## SnHg2Li8 (R-3m, rhombohedral)
r²SCAN results
energy of formation: -0.3 eV per atom

## GaAlSb2 (R3m)
r2SCAN+rVV10 results
computed band gap: 0.7 eV

## NbSi2P4 (R3m, rhombohedral)
r2SCAN+D4 results
volume: 19 Å³ per atom

## Mo3ScKO8 (P63mc, hexagonal)
r2SCAN+U results
net moment: 0.0 μB per atom

## MoSc2B5 (Cmcm, orthorhombic)
r²SCAN results
bulk modulus: 228 GPa

## Zr2CaO5 (P21/c, monoclinic)
HSE results
energy of formation: -3.4 eV per atom

## RbVCl6 (C2/c), (133) surface
r2SCAN+rVV10 results
surface energy: 0.2 J/m²

## pentaniobium trisilicide (Nb5Si3) (I4/mcm, tetragonal)
r²SCAN results
volume: 16 Å³ per atom
experimental value: volume 16.03 Å³/atom (diffraction)

## Al5GaMgSc (P4/mmm, tetragonal)
GGA-PBEsol results
density: 3.34 g/cm³
energy above competing phases: 56 meV/atom
states at Fermi level: 0.38 per eV per atom

## ordered Bi2Te1.5S1.5 (R3m, rhombohedral)
r2SCAN+rVV10 results
density: 7.20 g/cm³
energy above competing phases: 14 meV/atom
cohesive energy: 3.05 eV/atom

## In2TlSe4 (Fd-3m, cubic)
r²SCAN results
shear modulus: 10 GPa
Young's modulus: 28 GPa

## ReAsSe (Pmn21), (010) surface
r2SCAN+rVV10 results
surface energy: 1.3 J/m²

## Mg2GeSiN4 (Pmn21)
r²SCAN results
volume: 11 Å³ per atom

## Sc4SbTe3 (Pm-3m, cubic)
r²SCAN results
shear modulus: 36 GPa
Young's modulus: 93 GPa

## Ag2CdSiS4 (I-42m)
r²SCAN results
remark: or more
hole mass in the heaviest direction: 50 mₑ

## TaNbRe (I4mm)
GGA-PBEsol results
phonon-limited resistivity at 300 K along the best direction, with spin-orbit coupling: 4.02 μΩ cm
ratio of the highest to the lowest resistivity by direction, with spin-orbit coupling: 1.65
phonon-limited resistivity at 77 K by Ziman's formula, with spin-orbit coupling: 0.60 μΩ cm
rise of the phonon-limited resistivity with temperature at 300 K, with spin-orbit coupling: 0.372 % per K
Drude lifetime of the electrons at 300 K, with spin-orbit coupling: 28.5 fs
plasma energy in PBEsol, with spin-orbit coupling: 6.09 eV